Calculations on La2InGa (space group Fm-3m, No. 225) with hybrid DFT (HSE06) (remark: doubtful: it includes the strain energy of another functional's geometry) yield a ΔEf of -0.61 eV atom⁻¹. Calculations on CsLiHgS2 (space group I-4m2, No. 119) with rSCAN yield a ΔEf of -1.05 eV atom⁻¹. Calculations on CaWO3 (space group R-3c, No. 167) with hybrid DFT (HSE06) (remark: doubtful: it includes the strain energy of another functional's geometry) yield a ΔEf of -2.24 eV atom⁻¹. Calculations on Cd2SnGeN4 (space group I-4) with hybrid DFT (HSE06) yield a ΔEf of 0.14 eV atom⁻¹. Calculations on FrCsAg2Te2 (space group P-3m1, No. 164) with DFT-PBEsol yield a ΔEf of -0.61 eV atom⁻¹. Calculations on ScCuSnS3 (space group P21/m, No. 11) with hybrid DFT (HSE06) yield a ΔEf of -1.11 eV atom⁻¹. With DFT-PBEsol, we obtain for Hf3ZrCN3 (space group Pmm2, No. 25) a ΔEf of -1.70 eV atom⁻¹. With DFT (r2SCAN), we obtain for Sn2GeC9 (space group P3m1) a ΔEf of 0.98 eV atom⁻¹. With PET-OMat-S (machine-learned potential), we obtain for TaNbW2BC (space group P1, No. 1) a ΔEf of -0.32 eV atom⁻¹. Calculations on HfTiS4 (space group P2/m, No. 10) with vdW-DF yield a ΔEf of -1.69 eV atom⁻¹. Calculations on Be2ZnAs2 (space group P3m1, No. 156) with PET-OMat-S (machine-learned potential) yield a ΔEf of 0.01 eV atom⁻¹. With hybrid DFT (HSE06), we obtain for In3BN2SbP (space group Cm, No. 8) a ΔEf of 0.13 eV atom⁻¹. With DFT-PBEsol, we obtain for TaCoCuAl (space group Pmm2, No. 25) a ΔEf of -0.05 eV atom⁻¹. Calculations on Zr2Pt2AlSb (space group I-42d, No. 122) with PET-OMat-S (machine-learned potential) yield a ΔEf of -1.04 eV atom⁻¹. With MACE-MPA-0+D3(BJ) (machine-learned potential), we obtain for In3Ga5Se5S3 (space group P3m1) a ΔEf of -0.59 eV atom⁻¹. Calculations on Mg3ZnSTe3 (space group R3m, No. 160) with hybrid DFT (HSE06) yield a ΔEf of -1.01 eV atom⁻¹. With BLYP, we obtain for Pd3In (space group Pmmn, No. 59) (remark: doubtful: it includes the strain energy of another functional's geometry) a ΔEf of -0.32 eV atom⁻¹. When Pd3In (I4/mmm) is measured, the formation enthalpy is -212.6 kJ/mol (powder, 320 K, liquid-tin solution calorimetry). Calculations on Al6SbAs5 (space group Cm) with r²SCAN+SOC (remark: doubtful: it includes the strain energy of another functional's geometry) yield a ΔEf of -0.28 eV atom⁻¹. Calculations on Y2CuGa (space group Fm-3m, No. 225) with PET-OMat-S (machine-learned potential) yield a ΔEf of -0.44 eV atom⁻¹. Calculations on NaCu2PSe3S (space group Cm) with PET-OMAD-S (machine-learned potential) yield a ΔEf of -0.37 eV atom⁻¹. With hybrid DFT (HSE06), we obtain for Ag3Pt5 (space group Amm2, No. 38) a ΔEf of 0.03 eV atom⁻¹. With PET-OMAD-S (machine-learned potential), we obtain for GaAl2SbAs2 (space group Imm2, No. 44) a ΔEf of -0.29 eV atom⁻¹. Calculations on Ba4CuZn (space group P4/mmm, No. 123) with vdW-DF-cx yield a ΔEf of -0.07 eV atom⁻¹. Calculations on SnPbTe2 (space group R-3m) with MS1 yield a ΔEf of -0.31 eV atom⁻¹.